Ge2Sn3ZnO6 (P4mm)
functional: r2SCAN+rVV10
electron effective mass: 0.39 electron masses

PrAgAl3 (I4mm, No. 107), biaxially strained by +1.5% in the (100) plane
functional: DFT-r2SCAN
magnetic moment: 0.48 μB per atom

Pb<sub>7</sub>In<sub>2</sub> (P-31m, No. 162)
functional: DFT-PBEsol
calculated band gap: 0.00 eV

Cu<sub>4</sub>Si (I4/m, No. 87), +1% [110] uniaxial strain
functional: r2SCAN+D3(BJ)-ATM
density of states within about 0.2 eV of the Fermi level: 0.243 states/eV per atom
energy relative to the unstrained cell: 0.537 meV/atom
uniaxial stress, positive in tension: 1.458 GPa

TaPd3 (Pmmn)
functional: DFT-HSE06
density of states within about 0.2 eV of the Fermi level: 0.378 states/eV per atom
shear modulus (Hill average): 77.00 GPa
Young's modulus (Hill average): 207.3 GPa
Poisson's ratio (Hill average): 0.346
longitudinal speed of sound in a polycrystal: 4.891 km/s
transverse speed of sound in a polycrystal: 2.370 km/s

Ru<sub>3</sub>Ti<sub>4</sub> (R-3, No. 148)
functional: PET-OMat-S (machine-learned potential)
shear modulus (Hill average): 81.70 GPa
Young's modulus (Hill average): 213.9 GPa
elastic constant C11: 291.1 GPa
elastic constant C12: 128.5 GPa
elastic constant C13: 141.0 GPa
elastic constant C33: 276.8 GPa

InAuCa (Pnma, No. 62), pressurized to 4 GPa
functional: DFT-r2SCAN
lattice constant a: 7.201 Å
lattice constant b: 4.551 Å
lattice constant c: 8.305 Å
density: 8.586 g/cm³
mean distance to the nearest neighbour: 2.856 Å
shortest distance from In to its first shell of neighbours: 2.748 Å
expt.: InAuCa (Pnma): a = 7.382, b = 4.594, c = 8.394 Å (diffraction, on the paper's own axes)

NiPd<sub>2</sub>Mn<sub>2</sub>Co<sub>3</sub> (P-4m2, No. 115)
functional: DFT-PBEsol
lattice constant a: 3.627 Å
lattice constant c: 7.338 Å
density: 9.605 g/cm³
mean distance to the nearest neighbour: 2.556 Å

Sn<sub>2</sub>AgNiPd<sub>4</sub> (P4/nmm, No. 129), lattice fixed to that of Pd<sub>4</sub>AgAuSn<sub>2</sub>
functional: WC
density of states within about 0.4 eV of the Fermi level: 0.616 states/eV per atom

Sn2GeS6 (R-3), at 2 GPa
functional: r2SCAN+rVV10
hole mass (harmonic mean over directions): 0.721 m_e

Al<sub>2</sub>Ti<sub>2</sub>C<sub>3</sub> (C2/m, No. 12), under +2.25% shear between [001] and [010]
functional: DFT-r2SCAN
mean distance to the nearest neighbour: 2.033 Å
shortest distance from Ti to its first shell of neighbours: 2.074 Å
longest distance from Ti to its first shell of neighbours: 2.212 Å

Na2TeCl4Br2 (I4/mmm)
functional: PET-OMAD-S (machine-learned potential)
lowest optical phonon at the zone centre (negative if imaginary): -77.35 cm⁻¹

AgIr<sub>8</sub> (I4/mmm, No. 139)
functional: rSCAN
remark: doubtful: it includes the strain energy of another functional's geometry
formation energy: 0.39 eV per atom

Ca<sub>4</sub>P<sub>2</sub>ClI (R-3m, No. 166)
functional: DFT-r2SCAN
calculated smallest direct gap: 2.194 eV

NpLi<sub>4</sub>O<sub>5</sub> (I4/m, No. 87)
functional: DFT-HSE06
calculated band gap: 3.88 eV

Au<sub>2</sub>PtLa (C2/c, No. 15), pressurized to 3 GPa
functional: AM05
density of states within about 0.2 eV of the Fermi level: 0.425 states/eV per atom